First-principles data

* Cs₂Zn₃N₂O [P6/mmm]: MACE-MPA-0+D3(BJ) (machine-learned potential) lowest q = 0 optical phonon frequency ν_opt (minus sign if imaginary) -130.9 cm^-1
* SrGa2P2 [P63/mmc]: vdW-DF-C09 lowest q = 0 optical phonon frequency ν_opt (minus sign if imaginary) 42.34 cm^-1
* In₂AlP₂As [Cm], +2% uniaxial strain along [010]: DFT (PBEsol) lowest q = 0 optical phonon frequency ν_opt (minus sign if imaginary) 60.30 cm^-1
* Ba₂Hf₂P₃Br₃ [P-6m2]: PET-MAD-S 1.6 (machine-learned potential) lowest q = 0 optical phonon frequency ν_opt (minus sign if imaginary) -54.97 cm^-1
* KAgPbN2 [P-4m2]: DFT (PBE) lowest q = 0 optical phonon frequency ν_opt (minus sign if imaginary) -49.34 cm^-1
* ordered InP₀.₃₇₅As₀.₆₂₅ [Amm2]: PET-OMat-S (machine-learned potential) lowest q = 0 optical phonon frequency ν_opt (minus sign if imaginary) 46.00 cm^-1
* KSrCO3F [P-6m2], +1.5% uniaxial strain along [0001]: DFT (r2SCAN) lowest q = 0 optical phonon frequency ν_opt (minus sign if imaginary) 74.35 cm^-1, average high-frequency dielectric constant 2.239, isotropically averaged refractive index n(λ → ∞) 1.496, signed birefringence (nε − nω) -0.109 [experiment: unstrained KSrCO3F (P-6m2): size of the birefringence = 0.1117 (at 532 nm, refractive indices measured at five wavelengths)]
* In₆P₂AsSb₃ [Pmm2]: DFT (r2SCAN) lowest q = 0 optical phonon frequency ν_opt (minus sign if imaginary) 33.54 cm^-1
* CuAu-I-type GaSb₀.₅As₀.₅: DFT (PBEsol) lowest q = 0 optical phonon frequency ν_opt (minus sign if imaginary) 58.56 cm^-1
* α-germanium(II) telluride, -1.5% biaxial strain in the (11-20) plane: DFT (PBEsol) lowest q = 0 optical phonon frequency ν_opt (minus sign if imaginary) 63.19 cm^-1
* Pb2SSe [R-3m], +3% biaxial strain in the (0001) plane: DFT (PBEsol) lowest q = 0 optical phonon frequency ν_opt (minus sign if imaginary) 17.13 cm^-1
* ordered Mg₀.₅Zn₀.₅O [P3m1], +3.6% uniaxial strain along [0001], other dimensions held: DFT (PBE) lowest q = 0 optical phonon frequency ν_opt (minus sign if imaginary) 126.6 cm^-1, average high-frequency dielectric constant 3.824